Computed values

LaPdSb₂ (space group #129) | DFT (r2SCAN) | formation energy per atom: -0.99 eV per atom
TaCoNiAl (space group #216) | BLYP | formation energy per atom: -0.45 eV per atom
K₂Tl₃ (space group #139) | DFT-PBEsol | formation energy per atom: -0.06 eV per atom
Mg₃Pt₂Sn₂ (space group #166) | DFT (r2SCAN) | formation energy per atom: -0.59 eV per atom
TaCu (space group Pm-3m) | hybrid DFT (HSE06) (remark: doubtful: it includes the strain energy of another functional's geometry) | formation energy per atom: 0.23 eV per atom
LaAu₄Al₃ (space group #123) | DFT (r2SCAN) | formation energy per atom: -0.59 eV per atom
Sr₄Ru₂CoNiSi₄ (space group #1) | optPBE-vdW (remark: doubtful: it includes the strain energy of another functional's geometry) | formation energy per atom: -0.50 eV per atom
Zr3Fe2Cu (space group Cmmm) | DFT-PBEsol | formation energy per atom: -0.19 eV per atom
TiCoCuNi (space group #216) | PET-OMat-S (machine-learned potential) | formation energy per atom: -0.11 eV per atom
In6CN2 (space group C2/m) | DFT (r2SCAN) | formation energy per atom: 0.35 eV per atom
TiNi₃ (space group #194) | RPA@r2SCAN | formation energy per atom: -0.41 eV per atom [expt.: TiNi3 (D024, P63/mmc): formation enthalpy = -140 kJ/mol]
LaPd (space group P63/mmc) | r2SCAN+rVV10 | formation energy per atom: -0.74 eV per atom [expt.: LaPd (Cmcm): formation enthalpy = -150 kJ/mol (298 K, high temperature calorimetry)]
Mn5Al (space group Cmmm) | PET-OMat-S (machine-learned potential) | formation energy per atom: -0.11 eV per atom
Nb₃MoN₃ (space group #71) | DFT (r2SCAN) | formation energy per atom: -0.97 eV per atom
C₆H₄BrN₃ (space group #43) | r2SCAN+D3(BJ) | formation energy per atom: 0.11 eV per atom
Li₂Ba₂PBi (space group #187) | WC (remark: doubtful: it includes the strain energy of another functional's geometry) | formation energy per atom: -0.88 eV per atom
IrCoNi2Al4 (space group Cm) | DFT-PBEsol | formation energy per atom: -0.71 eV per atom
BaV₅O₈ (space group #83) | DFT (r2SCAN) (remark: doubtful) | formation energy per atom: -2.62 eV per atom
Ni₄Cu₅ (space group #139) | DFT (LDA) (remark: doubtful: it includes the strain energy of another functional's geometry) | formation energy per atom: 0.03 eV per atom
HfNiC₂ (space group #129) | DFT-PBEsol | formation energy per atom: -0.34 eV per atom
AuIn5S4Se4 (space group P-42m) | SevenNet-0 (machine-learned potential) | formation energy per atom: -0.49 eV per atom
Cr₃W (space group #71) | RPA@r2SCAN | formation energy per atom: 0.07 eV per atom
AuCu₂Hg (space group #119) | RPA@r2SCAN | formation energy per atom: 0.01 eV per atom
BiTe (space group #225) | DFT-PBEsol | formation energy per atom: -0.08 eV per atom [expt.: BiTe (P-3m1): formation enthalpy = -34 kJ/mol, or -0.1762 eV/atom (298 K, EMF of concentration cells)]
Lu₄Te₃S₄ (space group #12) | DFT-PBEsol | formation energy per atom: -1.64 eV per atom
CaSn₃Zn₂O₆ (space group #35) | vdW-DF-cx (remark: doubtful: it includes the strain energy of another functional's geometry) | formation energy per atom: -1.49 eV per atom
ScAgZn6 (space group Cmmm), Cmmm order | DFT (r2SCAN) | formation energy per atom: -0.11 eV per atom
Li₂PbSnS₂Se₂ (space group #113) | DFT (r2SCAN) | formation energy per atom: -0.93 eV per atom
TiMoP2 (space group P63/mmc) | DFT-PBEsol | formation energy per atom: -1.01 eV per atom
TiCu₃Al (space group #63) | MACE-MPA-0 (machine-learned potential) | formation energy per atom: -0.23 eV per atom
Rb₂LaBiS₄ (space group #10) | SevenNet-l3i5 (machine-learned potential) | formation energy per atom: -1.35 eV per atom
Hf₂ZrCrN₄ (space group #47) | DFT-PBEsol | formation energy per atom: -1.52 eV per atom